DFT results

When hexagonal NiSi (P6<sub>3</sub>/mmc, no. 194) is calculated with hybrid DFT (HSE06), the computed band gap is 0.00 eV. Experimentally, NiSi (Pnma) has a band gap of 0 eV (metallic, no gap). When CaAl3Au4 (P4/mmm) is calculated with DFT (PBEsol), the computed band gap is 0.00 eV. We ran hybrid DFT (HSE06) on monoclinic Ge<sub>5</sub>Pb<sub>3</sub>C<sub>6</sub> (Cm, no. 8) and found that its computed band gap is 0.00 eV. When trigonal InAl<sub>3</sub>N<sub>4</sub> (P3m1, no. 156) ((0001) in-plane biaxial strain of +0.8%) is calculated with GLLB-SC, the computed band gap is 2.72 eV. We ran hybrid DFT (HSE06) on tetragonal MgCdRh<sub>2</sub>N<sub>2</sub> (P4/mmm, no. 123) and found that its computed band gap is 0.00 eV. We ran hybrid DFT (HSE06) on rhombohedral In<sub>5</sub>Ga<sub>2</sub>P<sub>5</sub>As<sub>2</sub> (R3m, no. 160) (under an applied pressure of 3 GPa) and found that its computed band gap is 1.08 eV. When rhombohedral Pb<sub>2</sub>CdSn<sub>2</sub>S<sub>5</sub> (R-3m, no. 166) ((0001) in-plane biaxial strain of -1.5%) is calculated with r²SCANh, the computed band gap is 0.49 eV. We ran PBEsol+DMFT on tetragonal CaNbNO<sub>2</sub> (P4mm, no. 99) and found that its computed band gap is 2.55 eV. As measured, CaNbNO2 (alloy, Pnma) has a band gap of 2.0 eV. We ran PBE0+SOC on GaN (R3m) and found that its computed band gap is 3.77 eV. Experimentally, GaN (wurtzite, P63mc) has a band gap of 3.39 eV (298 K). When orthorhombic Y<sub>2</sub>PdAg (Amm2, no. 38) is calculated with BLYP, the computed band gap is 0.00 eV. We ran vdW-DF2 on Ba2SrRuO6 (I4/m) (-1% biaxial strain in the (001) plane) (remark: not the ground state) and found that its computed band gap is 0.00 eV. When orthorhombic ReMoS<sub>4</sub> (Amm2, no. 38) is calculated with HSE06+D3(BJ), the computed band gap is 0.00 eV. We ran r²SCAN+SOC on tetragonal Hf<sub>2</sub>Ge<sub>2</sub>SeS (P4mm, no. 99) and found that its computed band gap is 0.00 eV. When tetragonal Sn<sub>3</sub>Ge<sub>5</sub> (P-4m2, no. 115) ((110) in-plane biaxial strain of -1.5%) is calculated with HISS (remark: doubtful), the computed band gap is 0.37 eV. When tetragonal BaRh<sub>2</sub>B<sub>2</sub> (I4/mmm, no. 139) is calculated with vdW-DF-cx, the computed band gap is 0.00 eV. We ran hybrid DFT (HSE06) on BeCu2SnSeS3 (P1) (at 5 GPa) and found that its computed band gap is 1.83 eV. We ran HLE17 on tetragonal FrCsAt<sub>2</sub> (P4/mmm, no. 123) ((001) in-plane biaxial strain of -0.8%) and found that its computed band gap is 3.97 eV. We ran GW (G₀W₀@r²SCAN) on Ga2AlPAs2 (Imm2) and found that its computed band gap is 2.00 eV. When monoclinic In<sub>4</sub>Se<sub>5</sub>S (Cm, no. 8) (ε = +2.4% along [010], all other strain components zero) is calculated with r²SCAN+D3(BJ), the computed band gap is 0.87 eV. We ran DSH on monoclinic GaAlB<sub>2</sub>N<sub>4</sub> (Pm, no. 6) ((010) in-plane biaxial strain of -3%) and found that its computed band gap is 6.11 eV. When rock-salt CaO (Fm-3m) (+1.8% shear strain between [110] and [001]) is calculated with hybrid DFT (HSE06), the computed band gap is 5.28 eV. Experiment gives unstrained CaO (Fm-3m) a band gap of 6.9 eV (direct, optical). We ran MN12-SX on SrMoSe4 (I41/a) and found that its computed band gap is 1.12 eV. When tetragonal Rb<sub>2</sub>MgSnSe<sub>4</sub> (I-4, no. 82) is calculated with hybrid DFT (HSE06), the computed band gap is 2.81 eV. We ran DFT (LDA) on La3AuGa2 (P4/mmm) and found that its computed band gap is 0.00 eV.